{"formula": "Hf3NbFe8 intermetallic", "sg": "#156", "case": "+0.8% axial strain in the [0001] direction", "xc": "SevenNet-l3i5 (machine-learned potential)", "volume [Å³ per atom]": 14.0}
{"formula": "barium magnesium antimonide BaMg2Sb2", "sg": "#36", "xc": "DFT (PBEsol)", "volume [Å³ per atom]": 30.3, "experimental value": "BaMg2Sb2 (P-3m1): volume = 31.92 Å³/atom (diffraction)"}
{"formula": "ordered Ge0.25Si0.75", "sg": "#160", "case": "biaxial ε∥ = +2.4%, (0001) plane", "xc": "DFT (PBEsol)", "mean in-plane stress, positive in tension [GPa]": 4.519}
{"formula": "ordered InSe0.5S0.5", "sg": "#160", "case": "biaxial ε∥ = -0.75%, (0001) plane", "xc": "PBE+D3(BJ)", "energy relative to the unstrained cell [meV/atom]": 0.819, "mean in-plane stress, positive in tension [GPa]": -0.626}
{"formula": "niobium platinum selenide NbPt2Se6", "sg": "#164", "case": "shear strain of +3.6% between the [1-100] and [0001] directions", "xc": "rev-vdW-DF2", "mean distance to the nearest neighbour [Å]": 2.558, "shortest distance from Pt to its first shell of neighbours [Å]": 2.511, "longest distance from Pt to its first shell of neighbours [Å]": 2.522}
{"formula": "vanadium cobalt silicide VCoSi", "sg": "#216", "xc": "DFT (PBEsol)", "volume [Å³ per atom]": 12.9, "experimental value": "VCoSi (Pnma): volume = 12.23 Å³/atom (293 K, diffraction)"}
{"formula": "yttrium orthoaluminate", "sg": "#74", "case": "biaxial ε∥ = -1%, (001) plane", "xc": "DFT (PBEsol)", "computed band gap [eV]": 4.30}
{"formula": "ordered Ge0.25Sn0.75O", "sg": "#99", "case": "external pressure of 3 GPa", "xc": "DFT (PBE)", "volume [Å³ per atom]": 16.3}
{"formula": "RuCuAl", "sg": "F-43m", "xc": "PET-OMat-S (machine-learned potential)", "bulk modulus [GPa]": 149}
{"formula": "PbSiGe2", "sg": "#156", "case": "-0.75% axial strain in the [11-20] direction", "xc": "SevenNet-l3i5 (machine-learned potential)", "volume [Å³ per atom]": 27.8}
{"formula": "ZnSnO3", "sg": "C2/m", "xc": "DFT (PBE)", "shortest distance from Sn to its first shell of neighbours [Å]": 2.003, "longest distance from Sn to its first shell of neighbours [Å]": 2.225}
{"formula": "Cr3LuB4O12", "sg": "#155", "xc": "r2SCAN meta-GGA", "magnetic moment [μB per atom]": 0.45}